## monoclinic Ba₃Cu₂AgO₆ (space group C2/m, No. 12)
MACE-MPA-0 (machine-learned potential) results
average volume per atom: 16 A^3/atom

## cubic Mn₂CoGa (space group F4̄3m, No. 216)
HSE results
remark: doubtful: the run may have ended in a false, metastable or unconverged electronic or spin state
average volume per atom: 15 A^3/atom

## tetragonal K₂CdTiO₄ (space group I4̄, No. 82)
LDA results
average volume per atom: 16 A^3/atom

## Li2LaYSe4 (space group P2/m)
GGA-PBEsol results
average volume per atom: 24 A^3/atom

## Sc2Cu2GeSn (space group P3m1)
r²SCAN results
average volume per atom: 18 A^3/atom

## cubic Al₄N₃P (space group P4̄3m, No. 215), +1.5% (001) biaxial strain
PET-MAD-S 1.6 (machine-learned potential) results
average volume per atom: 13 A^3/atom

## cubic PdLiIn₂ (space group Fm3̄m, No. 225)
LDA results
average volume per atom: 17 A^3/atom

## tetragonal MgZr₂Al (space group P4/mmm, No. 123)
optPBE-vdW results
average volume per atom: 21 A^3/atom

## B19 VPt, +4.5% uniaxial strain parallel to [001]
HSE results
average volume per atom: 14 A^3/atom
lab value: unstrained VPt (P4/mmm): volume = 14.08 Å³/atom (diffraction)

## LaNi2P2 (space group I4/mmm), +2% biaxial strain in the (001) plane
LDA results
average volume per atom: 15 A^3/atom
lab value: unstrained LaNi2P2 (I4/mmm): volume = 15.47 Å³/atom (diffraction)

## tetragonal strontium orthosilicate (Sr₂SiO₄) (space group I4/mmm, No. 139)
LAK results
average volume per atom: 12 A^3/atom

## rhombohedral SrIn₂P₂ (space group R3̄m, No. 166)
r2SCAN+SOC results
average volume per atom: 26 A^3/atom
lab value: SrIn2P2 (P63/mmc): volume = 25.86 Å³/atom (90 K, diffraction)